HfCuIn (No. 189) was studied in PBEsol, where its V/N equals 17.7 Å^3/atom.
Within MACE-MPA-0 (machine-learned potential), EuNiGa6 (P4/mmm) is found to have a V/N of 18.7 Å^3/atom.
Ru2Nb2C3 (No. 12) ((010) biaxial strain, ε = +2%) was studied in PBEsol, where its V/N equals 11.9 Å^3/atom.
Cu3ZnAl2 (No. 74) ((001) biaxial strain, ε = -3.6%) was studied in MACE-MPA-0 (machine-learned potential), where its V/N equals 12.6 Å^3/atom.
Within r²SCAN, Sr3MoO6 (No. 14) ((100) biaxial strain, ε = +1%) is found to have a V/N of 14.9 Å^3/atom.
BaTiP2 (R-3m) was studied in PBEsol, where its V/N equals 21.7 Å^3/atom.
Within r²SCAN, MgTi3N (No. 221) is found to have a V/N of 14.6 Å^3/atom.
Within PBEsol, VW4Ge3 (No. 140) is found to have a V/N of 14.6 Å^3/atom.
Within SevenNet-l3i5 (machine-learned potential), ordered BaSn0.5Ge0.5O3 (No. 123) is found to have a V/N of 13.7 Å^3/atom.
Within r²SCAN, double perovskite Ba2MgUO6 ((111) biaxial strain, ε = +3%) is found to have a V/N of 15.4 Å^3/atom.
Within r²SCAN, SbAsTe3 (No. 11) is found to have a V/N of 32.8 Å^3/atom.
Within r²SCAN, Hf2Ir2Co2InZn (No. 115) is found to have a V/N of 15.7 Å^3/atom.
Within vdW-DF2, VRe8 (No. 139) is found to have a V/N of 15.7 Å^3/atom.
Ba2FeCu3Ga10 (Cm) (at 5 GPa) was studied in HSE06, where its V/N equals 17.6 Å^3/atom.
Within r²SCAN, BaTi2AlO6 (No. 8) (uniaxial strain ε = +2% along [001]) is found to have a V/N of 11.3 Å^3/atom.
alpha-CdP2 (at 1 GPa) was studied in MACE-MPA-0 (machine-learned potential), where its V/N equals 23.3 Å^3/atom. In experiments on CdP2 (Pna21) at ambient pressure, the volume is 23.07 Å³/atom (diffraction).
Ba4Mg3Al (No. 123) was studied in PBEsol, where its V/N equals 37.5 Å^3/atom.
Co5NiSn6 (Cmmm) was studied in r²SCAN, where its V/N equals 15.4 Å^3/atom.
ε-W2C (uniaxial strain ε = +0.8% along [0001]) was studied in PET-OMat-S (machine-learned potential), where its V/N equals 12.7 Å^3/atom.
NbVB2 (No. 11) (P21/m atomic arrangement with 40% mixed pairs) was studied in r²SCAN, where its V/N equals 10.3 Å^3/atom.
Cd3Mg3S2Se4 (No. 156) was studied in PBEsol, where its V/N equals 26.0 Å^3/atom.
Cs2GeBr4 (I4/mmm) was studied in PBEsol, where its V/N equals 37.9 Å^3/atom.
BaLaTi2O5 (No. 123) was studied in r²SCAN, where its V/N equals 13.5 Å^3/atom.
Within r²SCAN, Mg2AgAlTe4 (No. 121) ((100) biaxial strain, ε = -1.5%) is found to have a V/N of 31.8 Å^3/atom.